revTPSS gives YAg4Al [F-43m] (on the lattice of YAg4In) (remark: doubtful: the average over energy may be far from the value at the Fermi level itself, and can even change the other way) a N(E) within ~0.2 eV of E_F of 0.194 states/eV per atom. r²SCAN predicts that CaO₂S [Aea2, #41] has a cell volume per atom of 14.2 Å³/atom. r²SCAN gives MoCuAl [P4/nmm] a cell volume per atom of 14.0 Å³/atom. PBEsol gives Cu₈F₆S [R-3, #148] a lowest zone-centre optic mode frequency (negative when imaginary) of 58.47 1/cm. HSE03 predicts that SmNi2P2 [Fmmm] has a N(E) within ~0.4 eV of E_F of 0.365 states/eV per atom and a largest local spin magnetic moment μ_spin of 5.149 μ_B. PBEsol gives barium indium oxide (Ba₃In₂O₆) [I4/mmm, #139] (sheared by +1.5% between the [110] and [001] axes) (remark: without LO-TO splitting) a highest phonon wavenumber at q = 0 (without LO–TO splitting) of 561 1/cm. r²SCAN predicts that InGa4P5 [I-4] has a ΔE_f of -0.49 eV atom⁻¹. PBEsol gives the Mo-Pt-Zn compound MoPt₃Zn₂ [P4/mmm, #123] a cell volume per atom of 14.3 Å³/atom. r²SCAN gives TiSi3C4 [P3m1] (+2.4% uniaxial strain along [0001], other dimensions held) a strain energy per atom of 8.929 meV per atom and an axial stress under uniaxial loading (tensile positive) of 10.77 GPa. rVV10 predicts that AgGeS₂Se [C2/m, #12] (under biaxial strain of +3% in the (001) plane, other dimensions fixed) (remark: without LO-TO splitting) has a highest phonon wavenumber at q = 0 (without LO–TO splitting) of 357 1/cm. PBEsol gives rock-salt titanium mononitride [Fm-3m, #225] an electron-phonon coupling strength λ of 0.672 and an electron mean free path at 300 K of 4.350 nm. DD-RSH-CAM predicts that AlN [F-43m] has a theoretical band gap of 5.45 eV. Measurements on it find a band gap of 5.34 eV (zincblende). LDA predicts that the Pd-Cd compound Pd₃Cd [Pmm2, #25] has a theoretical band gap of 0.00 eV. HSE06+D3(BJ) predicts that H3F2 [P1] (at 6 GPa) has a cell volume per atom of 7.6 Å³/atom. SevenNet-0 (machine-learned potential) predicts that the V-Rh-Au compound V₄RhAu₃ [I4/mmm, #139] has a cell volume per atom of 15.2 Å³/atom. MACE-MPA-0 (machine-learned potential) predicts that AlAs₃Ga₃Sb [Pmm2, #25] has a lowest zone-centre optic mode frequency (negative when imaginary) of 56.98 1/cm. HSEsol predicts that ytterbium scandium indium oxide (Yb₂ScInO) [P4/mmm, #123] has a cell volume per atom of 20.3 Å³/atom. PBEsol gives PbWO₄ (PWO) [Cmcm, #63] a hole effective mass m_h* harmonically averaged over directions of 0.882 m_0. SevenNet-0+D3(BJ) (machine-learned potential) predicts that Cd5Se3Te2 [Imm2] has a ΔE_f of -0.48 eV atom⁻¹. r²SCAN gives lead cadmium tin sulfide (PbCdSn₂S₄) [C2/m, #12] an electron effective mass m* of 0.28 m_0. evGW0@r2SCAN gives BrCaI₂K [P1, #1] (+1% (001) biaxial strain) a theoretical minimum direct band gap of 6.560 eV. HSE06 gives lead mercury sulfide (PbHgS₂) [Pmc2₁, #26] an electron effective mass m* of 0.50 m_0. PBEsol gives scandium tin telluride (ScSnTe) [P4/nmm, #129] (+1% (001) biaxial strain) a theoretical band gap of 0.00 eV. HSE06 gives barium hafnium nitride (BaHfN₂) [P4/nmm, #129] a theoretical band gap of 2.30 eV. In the lab, it shows a band gap of 2.17 eV (polycrystal, optical absorption edge).